Simulation summary

## FeCo2Pd in P4/mmm
PET-OMat-S (machine-learned potential) results
lowest Γ-point phonon frequency excluding acoustic modes (imaginary reported as negative): 119.5 cm⁻¹

## Nb-W compound NbW in No. 65
r²SCAN results
near-Fermi-level density of states (DOS, window half-width ≈ 0.4 eV): 0.673 states/eV per atom

## C2Si in P3m1
GGA-PBE results
lattice parameter a: 2.941 Å
c-axis length: 7.212 Å
crystallographic density D<sub>x</sub>: 3.202 g/cm³
average nearest-neighbour interatomic distance: 1.726 Å
minimum distance from Si to its nearest neighbors: 1.827 Å
longest Si bond length in the first coordination shell: 1.891 Å

## zirconium monotelluride in No. 187
DFT-LDA results
volume: 22.7 Å^3/atom
observed: volume = 23.68 Å³/atom (diffraction)